DFT results

Compound & Space group & Case & Method & Remark & Result & measured \\
\hline
hafnium zirconium titanium sulfide HfZrTiS6 & R3 & - & SCAN+rVV10 & - & formation energy from the elements -1.74 eV per atom & - \\
ZrTi$_3$N$_2$ & Amm2 & - & mBEEF & - & formation energy from the elements -1.33 eV per atom & - \\
InPOTeSe$_2$ & P1 & - & r²SCAN & - & hole conductivity effective mass (directional harmonic mean) 1.105 m0 & - \\
Na2MgHgF6 & R3 & - & r²SCAN & - & cell length a 5.618 Å; unit-cell parameter c 14.53 Å; density 4.827 g/cm³; mean NN distance 2.072 Å; d$_{min}$(Na–first shell) 2.220 Å; maximum first-shell Na–neighbour separation r$_{max}$ 2.374 Å & - \\
CsRbNaAlH$_6$ & F-43m & (001) in-plane biaxial strain of +1%, no out-of-plane cell relaxation & r²SCAN & without LO-TO splitting & maximum zone-center phonon frequency (no LO-TO splitting) 1451 cm^-1 & - \\
Mn$_2$FeNi & Pmm2 & under 6 GPa pressure & MEAM (force field) & - & cell volume per atom 11.5 A^3/atom & - \\
ZrTiSn & P4/nmm & - & HSE06 & doubtful: it includes the strain energy of another functional's geometry & formation energy from the elements -0.51 eV per atom & - \\
W$_2$NiPt & Pmmm & - & MACE-MPA-0 (machine-learned potential) & - & lowest zone-center optical phonon frequency (negative if imaginary) 66.92 cm^-1 & - \\
Ca3Zn3S4Te2 & P3m1 & - & PBEsol & without LO-TO splitting & maximum zone-center phonon frequency (no LO-TO splitting) 347 cm^-1 & - \\
orthorhombic antimony triselenide & Pnma & -2% uniaxial strain parallel to [001] & HSE06+D3 & - & lowest zone-center optical phonon frequency (negative if imaginary) 13.36 cm^-1 & - \\
ZrAgGa$_2$ & P4/mmm & under 1.5 GPa pressure & PET-OMAD-S (machine-learned potential) & without LO-TO splitting & maximum zone-center phonon frequency (no LO-TO splitting) 222 cm^-1 & - \\
Rb$_2$CdF$_2$Br$_2$ & I4/mmm & - & PBEsol & - & formation energy from the elements -2.03 eV per atom & - \\
vanadium diantimonide & I4/mcm & -2% (110) biaxial strain & r²SCAN & - & calculated VBM–CBM gap 0.00 eV & - \\
CsK$_2$RbAu$_2$P$_2$ & Pm & +1% (001) biaxial strain & r²SCAN & - & total energy per atom referenced to zero strain 0.397 meV per atom; direction-averaged in-plane stress σ$_{ip}$ (positive for tension) 0.199 GPa & - \\
Ba$_2$Ag$_5$BiSe$_3$S$_3$ & Cm & - & DD-RSH-CAM & - & calculated VBM–CBM gap 2.08 eV & - \\
Mg$_2$Zr$_2$Au$_2$AgZn & P-4m2 & - & PET-MAD-S 1.6 (machine-learned potential) & - & elastic stiffness constant C$_{44}$ 39.83 GPa; Hill-averaged Poisson ratio 0.371; polycrystalline P-wave velocity 3.810 km s⁻¹; polycrystalline shear wave velocity 1.727 km s⁻¹; Debye temperature from elastic constants 219.2 K & - \\
Fe7Co & R-3m & - & PBEsol & - & magnetization M 2.20 μ_B/atom & - \\
PbGe & Imm2 & - & r²SCAN & - & cell volume per atom 31.8 A^3/atom & - \\
cuprous aluminate & C2/m & - & optPBE-vdW & - & cell volume per atom 10.3 A^3/atom & CuAlO2 (R-3m): volume 10.04 Å³/atom (diffraction) \\
CoNi3 & R-3m & - & PBEsol & - & elastic stiffness constant C$_{12}$ 156.9 GPa; elastic stiffness constant C$_{13}$ 123.2 GPa; elastic stiffness constant C$_{33}$ 449.0 GPa; elastic stiffness constant C$_{44}$ 99.07 GPa; highest spin moment of any atom 1.710 μB; Hill-averaged Poisson ratio 0.286 & CoNi3 (Fm-3m): ordered moment 1.9 μB (for Co, neutron diffraction) \\
ScRuGa & P-62m & - & PBEsol & without LO-TO splitting & maximum zone-center phonon frequency (no LO-TO splitting) 311 cm^-1 & - \\
CuHg$_2$AlS$_4$ & I-4 & - & r²SCAN & doubtful & c-axis lattice thermal conductivity at 300 K 0.925 W m⁻¹ K⁻¹ & - \\
TiMoRu$_3$Ir$_3$ & P4mm & constrained to the TiMoRu$_3$Ni$_3$ lattice & r²SCAN & - & D(E) averaged from about 0.2 eV below to about 0.2 eV above E$_F$ 0.677 states/eV per atom & - \\
In$_6$GaSb$_2$As$_5$ & R3m & - & r²SCAN & doubtful & c-axis lattice thermal conductivity at 300 K 10.99 W m⁻¹ K⁻¹ & - \\